First-principles data

Within DFT-r2SCAN, Ti$_3$NiSi$_4$ [No. 6] ([001] axis strained uniaxially by +0.75%) is found to have a calculated VBM–CBM gap of 0.00 eV.

Within DFT-PBE, In$_6$PAs$_4$Sb [No. 146] ([1$\bar{1}$00] axis strained uniaxially by +1%) is found to have a calculated VBM–CBM gap of 0.00 eV.

Within HSE06@PBE, Ta$_2$O$_5$ [No. 55] (+2.25% shear deformation between [010] and [100]) is found to have a calculated VBM–CBM gap of 4.81 eV. Experimentally, unstrained Ta2O5 (phase not stated) has a band gap of 4.0 eV (approximate).

Within PBE0@PBE, KCdCl$_3$ [No. 221] is found to have a calculated VBM–CBM gap of 3.74 eV.

cubic Ag$_2$O ([110] axis strained uniaxially by +1.6%) was studied in DFT-PBE, where its calculated VBM–CBM gap equals 0.00 eV. When unstrained Ag2O (Pn-3m) is measured, the band gap is 1.4 eV.

Within HSE06@PBE, β-MgCl$_2$ (biaxially strained by +1.5% in the (0001) plane) is found to have a calculated VBM–CBM gap of 6.71 eV. In the lab, unstrained MgCl2 (R-3m) shows a band gap of 9.2 eV.

AuAlAsI [R3m] (+1.6% biaxial strain in the (0001) plane) was studied in GLLB-SC, where its calculated VBM–CBM gap equals 1.77 eV.

ZnSc2O4 [Fd-3m] (+1% biaxial strain in the (001) plane) was studied in DFT-PBE, where its calculated VBM–CBM gap equals 3.03 eV.

FeCoPtNi [No. 47] (biaxially strained by -1.2% in the (010) plane) was studied in DFT (LDA), where its calculated VBM–CBM gap equals 0.00 eV.

AgBiV$_4$O$_{12}$ [No. 2] was studied in HSE03, where its calculated VBM–CBM gap equals 2.49 eV.

ordered W$_{0.5}$Mo$_{0.5}$Se$_{0.5}$Te$_{1.5}$ [No. 156] (biaxially strained by -1.6% in the (0001) plane) was studied in rev-vdW-DF2, where its calculated VBM–CBM gap equals 0.65 eV.

Within GW (G0W0@PBE), Li2NbVF6 [R3] (remark: doubtful: the step to a band edge, which was taken from another method's bands, may not hold here) is found to have a calculated VBM–CBM gap of 0.78 eV.

MnPSe$_3$ [No. 12] was studied in DFT-r2SCAN, where its calculated VBM–CBM gap equals 1.21 eV. Experiment gives MnPSe3 (R-3) an optical gap of 2.5 eV.

Within DFT-r2SCAN, a free-standing 2D crystal of InS (constrained to the InSe lattice) is found to have a calculated VBM–CBM gap of 1.51 eV.

w-BN [No. 186] (+2.25% shear deformation between [1$\bar{1}$00] and [11$\bar{2}$0]) was studied in DFT-PBE, where its calculated VBM–CBM gap equals 5.08 eV. Measurements on unstrained BN (phase not stated) find a band gap of 6.0 eV (indirect).

ordered NbW$_{0.5}$Mo$_{0.5}$O$_4$ [No. 12] (biaxially strained by +2.4% in the (100) plane) was studied in RPBE, where its calculated VBM–CBM gap equals 0.00 eV.

CrTaO4 [I41md] (+2.4% biaxial strain in the (110) plane) was studied in PBE+U, where its calculated VBM–CBM gap equals 2.94 eV. Measurements on unstrained CrTaO4 (alloy, P42/mnm) find a band gap of 2.82 eV (UV-vis diffuse reflectance).

ordered CsPbCl$_{2.5}$Br$_{0.5}$ [No. 65] was studied in DFT-PBE, where its calculated VBM–CBM gap equals 1.85 eV.

Within revPBE+D3(BJ), ordered AlP$_{0.25}$As$_{0.5}$Sb$_{0.25}$ [No. 156] (constrained to the Ga$_4$PAs$_2$Sb lattice) is found to have a calculated VBM–CBM gap of 0.55 eV.

Within PBE0@PBE, Ge4SSe2Te [Pm] (-1% uniaxial strain along [010]) is found to have a calculated VBM–CBM gap of 1.69 eV.

Within DFT-PBE, Li2HfMoO6 [R3] (-1.5% uniaxial strain along [0001], other dimensions held) is found to have a calculated VBM–CBM gap of 2.54 eV.

Within DFT (LDA), Sn2HfGeN4 [Cm] is found to have a calculated VBM–CBM gap of 1.11 eV.

Mn2CuZn [P4/mmm] was studied in RPBE (remark: not the ground state), where its calculated VBM–CBM gap equals 0.00 eV.

orthorhombic Mo$_2$C was studied in DFT-PBE, where its calculated VBM–CBM gap equals 0.00 eV. Experimentally, Mo2C (Pbcn) has a band gap of 0 eV (alpha-Mo2C, orthorhombic, a metal, no gap).